## Na2Au3Al [R-3m]
r2SCAN meta-GGA results
formation enthalpy: -0.42 eV atom⁻¹

## PtSiSb [Pbca]
r2SCAN meta-GGA results
magnetic moment per atom: 0.00 μB/atom

## CsTiF5 [Fmm2]
DFT (PBE) results
magnetic moment per atom: 0.00 μB/atom

## ZnMn3Se4 [Pmn21]
r2SCAN meta-GGA results
crystallographic density D_x: 4.63 g/cc
energy above the lowest-energy combination of other phases: 11 meV/atom
atomisation energy per atom: 3.57 eV atom⁻¹

## phase III KNO3
DFT (PBE) results
formation enthalpy: -1.01 eV atom⁻¹
experimental value: KNO3 (Pnma): formation enthalpy = -494.5 kJ/mol (298.15 K, National Bureau of Standards evaluation of thermochemical measurements)

## WHg2P2S2 [P3m1]
r2SCAN+rVV10 results
cell volume per atom: 21.0 Å³/atom

## CuCr2Se2SCl [P3m1]
r2SCAN meta-GGA results
remark: the magnetic order is undecided
magnetic moment per atom: 0.86 μB/atom

## LiNiF4 [P21/c]
r2SCAN meta-GGA results
theoretical bandgap energy: 0.87 eV